With SevenNet-0 (machine-learned potential), we obtain for AgLi$_2$PSe$_2$S$_2$ (space group Fmm2) a shear sound speed (polycrystalline) of 1.483 km/s and a Θ$_D$ (elastic) of 176.4 K.

With PBEsol, we obtain for Ta$_2$BaO$_6$ (space group C2/m) a shear sound speed (polycrystalline) of 2.502 km/s and a Θ$_D$ (elastic) of 333.4 K.

Calculations on LuSc4 (space group I4/mmm) with r²SCAN yield a shear sound speed (polycrystalline) of 2.003 km/s and a Θ$_D$ (elastic) of 226.2 K.

With MACE-MPA-0+D3(BJ) (machine-learned potential), we obtain for SrH$_2$PbO$_2$BrCl (space group Cm) a shear sound speed (polycrystalline) of 1.295 km/s and a Θ$_D$ (elastic) of 164.7 K.

Calculations on ordered LaCu$_2$Zn$_{0.5}$Hg$_{1.5}$ (space group C222) with r²SCAN yield a shear sound speed (polycrystalline) of 1.400 km/s and a Θ$_D$ (elastic) of 172.8 K.

With PBEsol, we obtain for InB2AlN4 (space group I-4) a shear sound speed (polycrystalline) of 5.327 km/s and a Θ$_D$ (elastic) of 854.3 K.

With MACE-MPA-0 (machine-learned potential), we obtain for Ta2Ga5Co (space group C222) a shear sound speed (polycrystalline) of 2.400 km/s and a Θ$_D$ (elastic) of 323.8 K.

With PET-OMat-S (machine-learned potential), we obtain for AgCuGeSeTe$_2$ (space group P2$_1$) a shear sound speed (polycrystalline) of 1.587 km/s and a Θ$_D$ (elastic) of 175.3 K.

In experiments on IrTi3 (Pm-3n), the Debye temperature is 239 K (polycrystal, calorimetric, T³ term of the low-temperature heat capacity). With PBEsol, we obtain for IrTi$_3$ (space group Immm) a shear sound speed (polycrystalline) of 2.994 km/s and a Θ$_D$ (elastic) of 402.0 K.

With PBEsol, we obtain for InZnCuTi (space group Pmmm) a shear sound speed (polycrystalline) of 2.580 km/s and a Θ$_D$ (elastic) of 343.8 K.

With PET-MAD-S 1.6 (machine-learned potential), we obtain for Y$_{10}$PN (space group P2/m) a shear sound speed (polycrystalline) of 2.274 km/s and a Θ$_D$ (elastic) of 244.2 K.

Calculations on ordered BaGa$_2$Te$_{2.5}$Se$_{1.5}$ (space group Pm) with PET-OMat-S (machine-learned potential) yield a shear sound speed (polycrystalline) of 1.546 km/s and a Θ$_D$ (elastic) of 157.1 K.